HSE06 predicts that La2Ni3AlGe4 (C222) has an electronic DOS in a window of about ±0.4 eV centered on the Fermi energy of 0.315 states/eV per atom.
r²SCAN+SOC predicts that the (010) CuTiGe surface (Pnma) (slab thickness = 7.6 Å) has an electronic DOS in a window of about ±0.2 eV centered on the Fermi energy of 0.748 states/eV per atom.
r²SCAN gives CaSnS2 (P4/mmm) a Voigt–Reuss–Hill shear modulus of 34.02 GPa, a Young's modulus E in the Hill approximation of 85.88 GPa, an elastic stiffness c11 of 108.1 GPa, an elastic stiffness c12 of 52.02 GPa, an elastic stiffness c13 of 20.60 GPa and an elastic stiffness c33 of 138.5 GPa.
HSE06 predicts that the (100) Ag2CdGeS4 surface (I-42m) (slab thickness = 8.4 Å) has an E_surf of 0.68 J/m^2.
MS-B86bl gives the (001) SrZrO3 surface (C2/c) (slab thickness = 11.1 Å) a calculated energy band gap of 3.60 eV.
LDA gives the (100) surface of Cd5Se3Te2 (I-4m2) (8.8 Å film) (remark: doubtful: it includes the strain energy of another functional's geometry) an E_surf of 0.36 J/m^2.
PBEsol predicts that ordered Mg0.25Cd0.25Zn0.5S (P3m1) has a total (electronic + ionic) dielectric constant of 8.7.
PET-OMat-S (machine-learned potential) gives HfNb2CN2 (I4mm) an elastic stiffness c44 of 100.6 GPa, a ν_VRH of 0.270, a polycrystalline longitudinal elastic wave velocity v_l of 6.887 km s⁻¹, a polycrystalline shear wave velocity of 3.867 km s⁻¹ and an elastic-constant Debye temperature T_D of 567.8 K.
r²SCAN predicts that InGaPSb (P3m1) has an electronic DOS in a window of about ±0.2 eV centered on the Fermi energy of 0.124 states/eV per atom.
r²SCAN predicts that lead incorporated on the gallium sublattice (6-fold site) in Ca2Ga2O5 (Ima2) (substituted fraction x = 1/8) has a unit cell dimension a of 14.53 angstrom, a b-axis lattice constant of 5.743 angstrom, a unit cell dimension c of 5.476 angstrom, an average nearest-neighbor distance at the 6-coordinate dopant site of 2.244 angstrom and a relative change in volume per atom of 5.118 %.
PBEsol gives silicon incorporated on the phosphorus sublattice (site 2 of 3) in Al6AsP5 (Cm) (substituted fraction x = 1/15) a substitution energy E_sub of 2.63 eV.
r²SCAN gives Zr6ZnSb2 (P-62m) a volume per atom of 22.0 Å3/atom.
r²SCAN predicts that germanium incorporated on the aluminum sublattice (6-fold site) in sillimanite (Al2SiO5) (substituted fraction x = 1/8) has a unit cell dimension a of 7.777 angstrom, a b-axis lattice constant of 5.829 angstrom, a unit cell dimension c of 7.566 angstrom, an average nearest-neighbor distance at the 6-coordinate dopant site of 2.052 angstrom and a relative change in volume per atom of 3.236 %.
HISS predicts that LaPt3Sb (I4mm) has an electronic DOS in a window of about ±0.4 eV centered on the Fermi energy of 0.396 states/eV per atom.
PBEsol gives Ti6In2O (Fm-3m) (remark: doubtful: the gap is so narrow that the bands may be crossed or inverted) a calculated direct band gap of 0.117 eV.
PBEsol gives a neutral aluminum vacancy defect (site 3 of 6) in GaAl6PAs6 (R3m) (42-atom supercell, elemental reference states) a formation energy of 3.91 eV.
r²SCAN predicts that the (10-10) surface of Sc3GaO (P63/mmc) (5.3 Å film) has an E_surf of 1.31 J/m^2.
HSE06 predicts that tellurium incorporated on the bromine sublattice (next to 3 Pb) in a sheet of CaPb2Br6 (substituted fraction x = 1/18) (remark: doubtful) has an electron affinity (EA) of 5.98 eV.
PET-OMat-S (machine-learned potential) gives platinum incorporated on the iridium sublattice (4-fold site) in BaIr2Sn2 (Cmme) (substituted fraction x = 1/12) a substitution energy E_sub of -0.68 eV.
PBEsol gives Hf2VMo3Si3 (Amm2) a ΔH_f of -0.57 eV per atom.
SevenNet-l3i5 (machine-learned potential) gives cobalt incorporated on the copper sublattice in ZrCuSiP (P4/nmm) (substituted fraction x = 1/8) a substitution energy E_sub of -0.63 eV.
LDA gives fcc Ni an electronic DOS in a window of about ±0.4 eV centered on the Fermi energy of 1.588 states/eV per atom, a spin polarization ratio near the Fermi energy of -59.58 % and a maximum site-projected spin moment of 0.629 μ_B. As measured, Ni (Fm-3m) has an ordered moment of 0.62 μB (for Ni, neutron scattering).
PBEsol predicts that the (001) NbCuTe2 surface (P21/m) (slab thickness = 6.9 Å) has an E_surf of 0.61 J/m^2.
r²SCAN+SOC predicts that the (100) Ga2Sn2Bi surface (P4/mbm) (slab thickness = 4.3 Å) (remark: doubtful: it includes the strain energy of another functional's geometry) has an E_surf of 0.34 J/m^2.
PBEsol gives the (110) CrAu8 surface (I4/mmm) (slab thickness = 12.2 Å) a work function Φ of 5.06 eV.
PBEsol+DMFT gives neutral antisite calcium on the rhodium sublattice in Ca2RhN2 (I4/mmm) (25 atoms per supercell) a max. long-lived d moment (PM state) of 0.298 μ_B and a largest unscreened (instantaneous) d-shell local moment of 1.266 μ_B.
HISS+SOC predicts that the (110) LiZrRhSn surface (F-43m) (slab thickness = 4.5 Å) has an electron affinity (EA) of 2.55 eV.
WC predicts that CsVCl6 (C2/m) (remark: doubtful: it includes the strain energy of another functional's geometry) has a ΔH_f of -1.42 eV per atom.
r²SCAN gives the (100) ZrInTe surface (I4/mmm) (slab thickness = 8.0 Å) an E_surf of 0.97 J/m^2.
mBEEF predicts that CaLa2Zn (Immm) has an electronic DOS in a window of about ±0.2 eV centered on the Fermi energy of 0.937 states/eV per atom and an average band velocity magnitude at E_F of 3.184 10⁵ m/s.
HSE06 gives the (001) surface of NaHF2 (Pnnm) (6.9 Å film) an electron affinity (EA) of 1.21 eV.
optPBE-vdW gives iron incorporated on the copper sublattice in delafossite LaCuO2 (R-3m) (substituted fraction x = 1/8) a total spin moment m_s of the cell of 3.002 μ_B and a maximum site-projected spin moment of 2.865 μ_B.